* HfNF in P21/c: GW (G0W0 from r2SCAN) calculated least direct gap 4.49 eV, quasiparticle weight at valence top 0.78, quasiparticle weight at conduction bottom 0.82, calculated band gap with spin-orbit coupling 4.02 eV, calculated least direct gap with spin-orbit coupling 4.47 eV
* C14H13AgF6N5P in P-1: HSE06 calculated least direct gap 3.14 eV, calculated band gap with spin-orbit coupling 3.10 eV
* barium mercury bromide (BaHgBr6) in P2/m: HSE06 calculated least direct gap 2.74 eV, calculated band gap with spin-orbit coupling 2.43 eV, calculated least direct gap with spin-orbit coupling 2.70 eV
* C10H10N4OS in P-1: HSE06 calculated least direct gap 3.32 eV, calculated band gap with spin-orbit coupling 3.11 eV
* Zn3AsICl2 in Pm: r2SCAN+rVV10 calculated least direct gap 1.71 eV, calculated band gap with spin-orbit coupling 1.69 eV
* NaTiF4 in Pbcn: HSE06 calculated least direct gap 3.64 eV
* calcium vanadium oxide (Ca2V2O7) in C2/m: GW (G0W0 from r2SCAN) calculated least direct gap 5.76 eV, quasiparticle weight at valence top 0.74, quasiparticle weight at conduction bottom 0.75; vs experiment: Ca2V2O7 (P-1): band gap 2.67 eV (powder, UV-visible absorption edge)
* O2Te in Pmc21: HSE06 calculated least direct gap 4.31 eV, calculated band gap with spin-orbit coupling 4.27 eV, calculated least direct gap with spin-orbit coupling 4.29 eV; vs experiment: O2Te (alpha-O2Te (paratellurite), P41212): smallest direct gap 3.79 eV (powder, diffuse reflectance spectroscopy); O2Te (amorphous): optical gap 3.79 eV (UV optical absorption)